Computed values

## cesium lead selenide (Cs2PbSe2) (No. 72)
r²SCAN+rVV10 results
atomic volume: 42.4 Å³/atom

## InI3 (indium(III) iodide) (No. 148)
hybrid DFT (HSE06) results
computed bandgap energy: 2.48 eV
experiment: band gap = 2.01 eV (powder, diffuse reflectance)

## cotunnite-type SnCl2 (Pnma)
optB86b-vdW results
magnetization M: 0.00 μB per atom

## MgAgCd (I4mm)
DFT (PBEsol) results
magnetization M: 0.00 μB per atom

## Br1 H4 I3 (No. 146)
r²SCAN+rVV10 results
principal EFG component V_zz at I: 93.38 10²¹ V/m²
η_Q(I): 0.11
highest pure quadrupole resonance frequency of iodine-127: 464.9 MHz

## intermetallic Sc3Ru2In (No. 123)
DFT (r2SCAN) results
density: 6.84 g/cc
atomisation energy per atom: 5.16 eV/atom
D(E_F): 0.484 per eV per atom

## intermetallic Cs2PtHg (No. 160)
DFT (r2SCAN) results
atomic volume: 47.1 Å³/atom

## Br2 O6 V2 Zr1 (No. 147)
DFT (r2SCAN) results
ΔE_f: -2.51 eV/atom